First-principles data

T′-Pr2CuO4 (I4/mmm); PBE; cell volume per atom 13.4 Å3/atom; vs experimental value: volume 13.69 Å³/atom (diffraction)
gallium arsenide GaAs (No. 186), fixed InAs cell; LDA; lowest zone-center optical phonon frequency (negative if imaginary) 63.25 cm^-1
Y₂Ge₂O₅ (No. 164); LDA; computed bandgap energy 0.59 eV
β-tin Ge (No. 141); GFN1-xTB (tight binding); DOS within ~0.2 eV of EF 0.407 states/eV per atom; Fermi velocity averaged over the Fermi surface 12.68 10⁵ m/s